ordered Al0.8In0.2N in R-3m by LAK => calculated smallest direct gap 4.137 eV; vs expt.: Al0.8In0.2N (alloy, P63mc): band gap 4.44 eV (film, in the basal plane, 300 K, spectroscopic ellipsometry)
Zr6GaSn intermetallic in P-6m2 by PBEsol (remark: doubtful: the average over energy may be far from the value at the Fermi level itself, and can even change the other way) => density of states within about 0.2 eV of the Fermi energy 0.649 states/eV per atom
Pb7Se6Te in C2/m by HSE06 => calculated band-gap energy 0.75 eV
lanthanum yttrium oxide LaYO3 in P3m1, uniaxial strain ∥ [1-100]: +1.2% by PBE (remark: without LO-TO splitting) => maximum zone-center phonon frequency (no LO-TO splitting) 479 cm-1
Pb2P2S7 in C2 by PBEsol => shortest P–X distance (X in the first shell) 1.996 angstrom, largest P–ligand distance in the first coordination shell 2.152 angstrom
Mg2Ge2N3Cl3 in R3 by r2SCAN => electron effective mass 0.43 mₑ
zirconium tin sulfide ZrSn3S8 in R-3m by PBEsol => cell volume per atom 23.1 Å^3/atom
ordered W0.5Mo0.5Ru3 in P-6m2, (0001) plane strained biaxially by +2% by PET-OMat-S (machine-learned potential) => cell volume per atom 14.7 Å^3/atom
AlB2P2As in Imm2, uniaxial strain ∥ [010]: -3% by r2SCAN => calculated band-gap energy 0.52 eV
SnGeRhVTe6, nanosheet, biaxially strained in plane by +4.8% by PBE (remark: doubtful) => E_vac − E_CBM 4.87 eV
SiPb in P6_3/mmc by optB86b-vdW => density of states within about 0.2 eV of the Fermi energy 0.582 states/eV per atom
Hf2SnTiO8 in I-42m by PBEsol => cell volume per atom 10.8 Å^3/atom
In7GaTe4Se4 in Pm, uniaxial strain ∥ [100]: -1% by MACE-MPA-0+D3(BJ) (machine-learned potential) => cell volume per atom 31.8 Å^3/atom
MgZr2O5 in Cmcm, +1.5% biaxial strain in the (001) plane, other dimensions held by PBE (remark: doubtful) => hole effective mass (harmonic mean over directions) 1.117 mₑ
tantalum niobium vanadium oxide TaNb2VO10 in P-4, (001) plane strained biaxially by -2.4% by PBE => hole effective mass (harmonic mean over directions) 1.834 mₑ
As4S3Se3, sheet, +1% biaxial strain in its plane by PBE+D3 (remark: doubtful) => E_vac − E_CBM 4.46 eV
lanthanum yttrium aluminum oxide LaYAl2O6 in R32, (0001) plane strained biaxially by -1.2% by PBEsol => lattice strain perpendicular to the (0001) planes 0.621 %
zirconium oxide ZrO2 in P4_2/nmc by PBE => static dielectric constant ε0 92.2; vs expt.: static permittivity 26 (tetragonal, ceramic, 298 K, at 100 kHz)
cesium sodium yttrium chloride Cs2NaYCl6 in Fm-3m, at the lattice parameters of Cs2NaLaCl6 by r2SCAN (remark: doubtful) => hole effective mass (harmonic mean over directions) 2.029 mₑ
NbPt2 intermetallic in Immm by PBEsol => density 17.21 g/cm^3, mean nearest-neighbor separation 2.784 angstrom, a-axis length 2.788 angstrom, unit-cell parameter b 3.954 angstrom, c lattice constant 8.456 angstrom, average Nb-site bond length (12 nearest neighbors) 2.798 angstrom; vs expt.: a = 2.801, b = 3.951, c = 8.459 Å (diffraction, on the paper's own axes)
ordered Ta0.25Nb0.75N in Pmm2, uniaxial strain ∥ [010]: -3% by PBE => largest Ta–ligand distance in the first coordination shell 2.258 angstrom, avg. transverse strain εT 0.554 %
vanadium iron nitride VFeN2 in P-4m2, uniaxial strain ∥ [100]: -1% by PBEsol => cell volume per atom 9.8 Å^3/atom
cesium manganese iron sulfide Cs2MnFeS4 in Imm2, (001) plane strained biaxially by -2% by PBE (remark: not the ground state) => magnetic moment 0.54 μB per atom
MoSSe in P-6m2 by LDA => hole effective mass (harmonic mean over directions) 0.800 mₑ